Computed values

## BaSrV2O6 [P63/mmc]
r²SCAN results
magnetization M: 0.0 Bohr magnetons per atom

## Sr2TiRuO6 [P4/mmm], at 4.5 GPa
PBEsol results
magnetization M: 0.0 Bohr magnetons per atom

## Mn$_{2}$STe [R-3m], +1.2% uniaxial strain along [0001]
PBEsol results
magnetization M: 0.0 Bohr magnetons per atom

## Ni$_{9}$Pt$_{3}$Ta$_{4}$ [P-6m2]
PBE results
magnetization M: 0.0 Bohr magnetons per atom

## Cu$_{4}$BeO$_{6}$ [R-3m]
PBEsol results
remark: doubtful
magnetization M: 0.1 Bohr magnetons per atom

## Mn2Co21B6 [Fm-3m]
PBE results
magnetization M: 0.9 Bohr magnetons per atom

## V$_{10}$BC$_{9}$ [P3m1]
PBE results
magnetization M: 0.0 Bohr magnetons per atom

## Cu$_{2}$Co [I4/mmm], +1% biaxial strain in the (110) plane
PBEsol results
magnetization M: 0.5 Bohr magnetons per atom

## Ni$_{12}$FeMn$_{3}$ [P4/mmm], +1.5% biaxial strain in the (001) plane
RPBE results
magnetization M: 1.2 Bohr magnetons per atom

## TaNiSi [F-43m], on the lattice of VNiSi
r²SCAN results
magnetization M: 0.0 Bohr magnetons per atom

## NbRuSr$_{2}$O$_{6}$ [P4/mmm]
PBE results
magnetization M: 0.1 Bohr magnetons per atom

## Sn$_{2}$ZnCuO$_{6}$ [R3], at 4 GPa
PBE+D3 results
magnetization M: 0.1 Bohr magnetons per atom

## NiFeB$_{2}$ [Amm2]
LDA results
magnetization M: 0.1 Bohr magnetons per atom

## CdI2-type iron(II) bromide [P-3m1], -2% uniaxial strain along [11-20]
r2SCAN+rVV10 results
magnetization M: 1.3 Bohr magnetons per atom
expt.: unstrained FeBr2 (P-3m1): saturation moment per atom 1.416 μB (in a saturating field, 4.2 K, magnetization above the metamagnetic transition at 3.15 T)

## MnFe5Sn2Ge2 [Cm], +3% uniaxial strain along [100]
PBE+rVV10L results
magnetization M: 1.1 Bohr magnetons per atom

## Mn$_{2}$CoFe [Fm-3m], on the lattice of FeCoPd2
PBEsol results
remark: doubtful
magnetization M: 1.8 Bohr magnetons per atom